DFT results

* ordered Mg₀.₂Zn₀.₈Se₀.₈Te₀.₁S₀.₁ (space group C2, no. 5): HSE cell volume per atom 23.9 Å³ per atom
* InAl₂N₃ (space group Cm, no. 8): GGA-PBEsol cell volume per atom 12.0 Å³ per atom
* ordered KInAs₀.₅P₀.₅ (space group P1̄, no. 2): PET-MAD-S 1.6+D3(BJ) (machine-learned potential) cell volume per atom 29.4 Å³ per atom
* BaSrGe4Sb4 (space group P2/m): r²SCAN cell volume per atom 29.6 Å³ per atom
* Y₃Au₂Ag₃ (space group P6̄2m, no. 189): r²SCAN cell volume per atom 22.6 Å³ per atom
* Ti2PdN (space group R-3m): r²SCAN cell volume per atom 12.7 Å³ per atom
* RuSbS (space group P2₁, no. 4): r²SCAN cell volume per atom 18.5 Å³ per atom
* InSn₃Bi (space group P2₁/m, no. 11): GGA-PBEsol cell volume per atom 27.2 Å³ per atom
* SrMg₂H₆ (space group P3̄1m, no. 162): r²SCAN cell volume per atom 12.9 Å³ per atom
* ordered YOBr₀.₅I₀.₅ (space group P4mm, no. 99): r2SCAN+D3(BJ)-ATM cell volume per atom 22.1 Å³ per atom
* Na₂LiNb₃Rh₃In₃ (space group Imm2, no. 44): SevenNet-l3i5 (machine-learned potential) (remark: doubtful: it relaxed to a cell whose proportions differ from the given one's by over 8%) cell volume per atom 17.3 Å³ per atom
* NbNi₆In (space group P4/mmm, no. 123): GGA-PBEsol cell volume per atom 12.2 Å³ per atom
* Nb₂AuC (space group Cmcm, no. 63): PET-OMat-S (machine-learned potential) cell volume per atom 15.3 Å³ per atom
* LaYInGa (space group F4̄3m, no. 216): MACE-MPA-0 (machine-learned potential) cell volume per atom 27.1 Å³ per atom
* magnesium carbodiimide (space group I4̄2d, no. 122): GGA-PBEsol cell volume per atom 13.8 Å³ per atom
* Fe₃Co₆Ni₄Pd₂ (space group Cm, no. 8): MACE-MPA-0 (machine-learned potential) cell volume per atom 11.9 Å³ per atom
* ordered NbMo₀.₅W₀.₅PtAl₅ (space group Fmm2, no. 42): r²SCAN cell volume per atom 15.3 Å³ per atom
* Zr₅Se₂S₂ (space group C2/m, no. 12): MACE-MPA-0 (machine-learned potential) cell volume per atom 21.3 Å³ per atom
* Zr3VCo2 (space group Fmm2): GGA-PBEsol cell volume per atom 16.2 Å³ per atom
* Sc5Rh4Sn (space group P4/mmm): r²SCAN cell volume per atom 17.8 Å³ per atom
* Rh4NiSi2 (space group R-3m): r²SCAN cell volume per atom 13.2 Å³ per atom
* dicalcium germanate (space group Fddd, no. 70): GGA-PBEsol cell volume per atom 13.8 Å³ per atom [experiment: Ca2GeO4 (Pnma): volume = 14.46 Å³/atom (295 K, diffraction)]
* Sc₂Zn (space group I4/mmm, no. 139): GGA-PBEsol cell volume per atom 20.1 Å³ per atom
* TiMoN (space group P4/nmm): MACE-MPA-0 (machine-learned potential) cell volume per atom 11.6 Å³ per atom